| crystal | space group | case | theory | result | experimental value |
|---|---|---|---|---|---|
| K₃VO₄(101) surface | I4̄2m | - | the study of adsorption in HSE06+D4 (starting from r2SCAN's structures) | adsorption energy of H by HSE06+D4 0.52 eV | - |
| Rb₈Ta₆O₁₉ | I4/m | - | HSE06 | theoretical band gap 5.02 eV | - |
| EuMg₂As₂ | P3̄m1 | - | r2SCAN | bulk modulus 53 GPa | - |
| CuC₃N₃H₄Cl | P1̄ | - | HSE06 | theoretical band gap 3.78 eV | - |
| Cd2Ta2O7 | Fd-3m | neutral O vacancy, O-rich | r2SCAN | formation energy 4.05 eV | - |
| Pd6PbTe2 | I4mm | - | r2SCAN | volume 19.4 Å³/atom | - |
| InTeS | P2₁/c | - | HSE06 | theoretical least direct gap 1.04 eV; theoretical band gap with spin-orbit coupling 0.48 eV | - |
| In₂GeTe | I4̄2d | - | r2SCAN+rVV10 | theoretical least direct gap 0.24 eV | - |
| orthorhombic CaTiO₃ | - | gallium incorporated on the titanium sublattice | the study of a defect (r2SCAN, against HSE06's band edges) | defect's formation energy in mid-gap, under the growth that favours it 0.24 eV; defect's formation energy in mid-gap on its cheapest site, under the growth that favours it 0.24 eV | - |
| Sr₃InP₃ | Pnma | - | r2SCAN+rVV10 | volume 27.4 Å³/atom | volume = 27.47 Å³/atom (diffraction) |
| Ti16GaSi31 | C2 | - | PBEsol | shear modulus 118 GPa; Young's modulus 281 GPa | - |
| Ti₅N₂(311̄) surface | C2/c | - | PBEsol | surface energy 2.59 J/m2 | - |